Y2CI2 (space group #166), free-standing 2D crystal, 2-layer | r²SCAN+D3(BJ) | E_vac − E_CBM: 4.51 eV
CdI2-type hafnium disulphide, Gd_{Hf} center, 1 of 9 replaced | rVV10 | energy of substitution: 0.39 eV
TaZrO4(001) surface (space group #14), thickness t = 5.3 Å | DFT-r2SCAN | surface energy γ: 1.30 J/m^2
ordered InGaS2.5Se0.5 (space group #5), neutral V_{S} center (site 1 of 3), 30-atom cell, μ_i = μ_i(pure element) | optB88-vdW (remark: doubtful: it includes the strain energy of another functional's geometry) | defect formation enthalpy ΔH_f: 1.12 eV
D022 VPt3 (space group I4/mmm), (100) surface, 5.8 Å film | DFT-PBEsol | surface energy γ: 2.69 J/m^2
Cu2PSe4(101) surface (space group #121), thickness t = 4.8 Å | optB86b-vdW | calculated energy band gap: 0.00 eV
InSc5N6 (space group #47), O_{N} center (site 2 of 4), 1 of 12 replaced | DFT-r2SCAN | calculated largest gap near E_F: 0.950 eV | calculated occupied-unoccupied gap: 0.000 eV
AlAg2Y3(10-10) surface (space group #164), thickness t = 8.7 Å | TM | electronic DOS in a window of about ±0.2 eV centered on the Fermi energy: 0.887 states/eV per atom
IrTiHf2O8(100) surface (space group #35), thickness t = 10.0 Å | DFT-HSE06 (remark: doubtful: it includes the strain energy of another functional's geometry) | surface energy γ: 1.33 J/m^2
Cd2ZnSSe2 (space group Cmc21) | HISS | calculated E_g (direct): 2.383 eV
Ca3PdIn3Sn2 (space group P-62m) | DFT-r2SCAN | volume: 25.3 Å3/atom
Au3Pt12V (space group #123), neutral v_{Pt} center (site 2 of 5), 32-atom host supercell | r²SCAN+SOC | electronic DOS in a window of about ±0.4 eV centered on the Fermi energy: 1.008 states/eV per atom
ZrFeAs2 (space group #129), neutral As_{i} center, 32-atom cell, μ_i = μ_i(pure element) | DFT (LDA) (remark: doubtful: it includes the strain energy of another functional's geometry) | defect formation enthalpy ΔH_f: 3.48 eV
BaTiO3 (space group Amm2), Y substituting for Ba, 1 in 8 | SG4 | calculated largest gap near E_F: 2.038 eV | calculated occupied-unoccupied gap: 0.000 eV; vs experiment: undoped BaTiO3 (P4mm): band gap = 3.2 eV
full-Heusler Ru2TiGe | DFT-r2SCAN | unit-cell parameter a: 6.039 Å | density ρ: 9.730 g/cm³ | average nearest-neighbor distance: 2.615 Å | shortest interatomic distance d_min: 2.615 Å; vs experiment: a = 6.034 Å (polycrystal, 300 K, powder X-ray diffraction)
Zr2Ge, (101)-cut slab, ca. 10 Å thick | AM05 | electronic DOS in a window of about ±0.2 eV centered on the Fermi energy: 0.784 states/eV per atom
K2Mg2AsBi (space group #99), Ca_{Mg} center, 1 of 8 replaced | DFT-PBEsol | energy of substitution: -0.52 eV
Pd8Ti(001) surface (space group #139), thickness t = 3.9 Å | MS-PBEl (remark: doubtful) | electronic DOS in a window of about ±0.2 eV centered on the Fermi energy: 1.001 states/eV per atom
AlAu2Zr(110) surface (space group #225), thickness t = 7.0 Å | DFT-PBEsol | vacuum work function: 4.35 eV
CuSr2O2Br (space group #166), I_{Br} center, 1 of 4 replaced | DFT-HSE06 | calculated largest gap near E_F: 4.139 eV | calculated occupied-unoccupied gap: 4.139 eV
CaPbMoO5 (space group Imm2) | r²SCAN+rVV10 | median optical excitation energy: 6.894 eV | ΔE_mix vs. I4mm Pb2MoO5 and I4mm Ca2MoO5: -4.149 meV/atom
PtSbSe (space group #198), Bi_{Sb} center, 1 of 16 replaced | DFT-HSE06 | energy of substitution: 0.23 eV
Pd2GeO6 (space group #12), free-standing 2D crystal, 2-layer | HLE16 | ionization potential (IP): 10.20 eV
InPtNd (space group #189) | DFT-PBEsol (remark: doubtful) | electronic DOS in a window of about ±0.2 eV centered on the Fermi energy: 2.232 states/eV per atom
Mo2Ti2C3 (space group #166) | r²SCAN+D3(BJ)-ATM | electronic DOS in a window of about ±0.4 eV centered on the Fermi energy: 0.314 states/eV per atom
Al4NiPt2 (space group #166) | DFT-r2SCAN | formation enthalpy: -0.95 eV atom⁻¹
Mo5VNb2 (space group #139) | DFT-r2SCAN | electronic DOS in a window of about ±0.4 eV centered on the Fermi energy: 0.585 states/eV per atom
KNa2P (space group Fm-3m) | LDA (VWN) | calculated energy band gap: 0.78 eV
Ni8Co3Fe(10-10) surface (space group #162), thickness t = 3.7 Å | PBEsol+SOC | surface energy γ: 2.77 J/m^2
CuLa3 (space group #62), Lu_{La} center (15-fold site), 1 of 24 replaced | DFT-HSE06 | energy of substitution: 0.00 eV
RhBi4 (space group C2/m), neutral Rh vacancy, 30-atom cell | DFT-r2SCAN | electronic DOS in a window of about ±0.4 eV centered on the Fermi energy: 0.517 states/eV per atom
ordered In0.5Al0.5P0.5Sb0.5(11-20) surface (space group #156), thickness t = 10.6 Å | DFT-HSE06 | average nearest-neighbor distance: 2.515 Å | height difference between the highest and lowest nuclei in the film: 9.768 Å | shortest interatomic distance d_min: 2.292 Å